Compound	Symmetry	System	observed	Theory	Theoretical band gap [eV]
AgCu₂Rh	Pmm2	-	-	r2SCAN meta-GGA	0.00
PbSe	P6₃mc	-	PbSe (Fm-3m): band gap = 0.27 eV (powder, diffuse reflectance)	M06-SX	0.40
AuIrS₄	P2/m	-	-	PBE0	1.80
BaInSrZn₆	P3̄m1	P-3m1 order with 100% unlike pairs	-	HSE06 hybrid DFT	0.00
F₄V	P2₁/c	no spin	-	r²SCAN+D3(BJ)	0.00
A15 Mo₃Pt	-	at 20 GPa	Mo3Pt (A15, Pm-3n) at ambient pressure: band gap = 0 eV (a metal, no gap)	HSE06 hybrid DFT	0.00
Al₂CdO₆Sn	P3̄m1	+2% biaxial strain in the (0001) plane	-	r²SCAN+rVV10	0.00
AuSb	P2₁/m	-	-	optPBE-vdW	0.00
CdGeSe₄Sn₂	Pm	on the lattice of Sn2GeZnSe4	-	HSE06 hybrid DFT	0.00
Sb₃Sn	R3̄m	+2% uniaxial strain along [11-20], other dimensions held	-	DFT-LDA	0.00
Se₅Sn₄Te₃	P3m1	on the lattice of W4Se5Te3	-	rev-vdW-DF2	0.00
CaPdSn₂	Cmcm	at 2 GPa	-	r2SCAN meta-GGA	0.00
I₄Li₂Mg	P2/m	-	-	HSE06 hybrid DFT	3.36
C₆H₃F₃	C2/c	at 1 GPa	-	r²SCAN+D3(BJ)	4.64
Cd₂Mg₆S₅Te₃	P3m1	-0.5% biaxial strain in the (0001) plane	-	B3LYP	1.71
CdGa₂Hf	P4/mmm	on the lattice of HfZnGa2	-	HSEsol	0.00
IO₆PtRb	P312	-	-	HSE06 hybrid DFT	3.49
Sr2SnO4	P21/c	+1.6% uniaxial strain along [010]	unstrained Sr2SnO4 (Cmce): optical gap = 4.6 eV (roughly, at an unstated temperature, by optical absorption)	HSE06 hybrid DFT	4.06
Ti4GaC2S	P-6m2	-	-	DFT (PBEsol)	0.00
IrRb₄S₄	C2/m	on the lattice of Cs4IrS4	-	optB88-vdW	0.00
O₇PdY₄	C2/m	on the lattice of La4PdO7	-	HSE06 hybrid DFT	1.99
C7H7ClO4	P-1	at 0.5 GPa	-	mBJ	3.31
Ba₂IrO₄	I4/mmm	+1.6% biaxial strain in the (100) plane	Ba2IrO4 (I4/mmm): band gap = 0.11 eV (film, 295 K, optical absorption edge)	r²SCAN+SOC	0.00
Nb₂O₈Pb₃	R3̄m	-	Nb2O8Pb3 (phase not stated): band gap = 2.72 eV	r2SCAN meta-GGA	3.43
Ga₄GePb₄S₁₂	P4̄2₁c	+1.2% biaxial strain in the (001) plane	unstrained Ga4GePb4S12 (P-421c): band gap = 2.35 eV (optical spectrum)	GW (G0W0@PBE)	2.98
ZrNiAl-type AlGdPd	-	-	-	HISS	0.00
CdHgMgTe₄Zn	Pmm2	+2% uniaxial strain along [010]	-	mBJ	1.48
CsLa₂O₄Rb	P6̄m2	-1% uniaxial strain along [1-100]	-	DD-RSH-CAM	5.61
CCdN₂	R3̄m	-0.8% biaxial strain in the (0001) plane	-	HSE06 hybrid DFT	3.64
D022 Al₃Nb	I4/mmm	+0.75% shear strain between [100] and [001]	unstrained Al3Nb (phase not stated): band gap = 0 eV (metallic, no gap)	HSE06 hybrid DFT	0.00
Ce₂Fe₃Ge₉La	Fmm2	+0.5% biaxial strain in the (001) plane	-	HSE06 hybrid DFT	0.00
AsLuO₄	P2₁/c	-	-	DD-RSH-CAM	5.62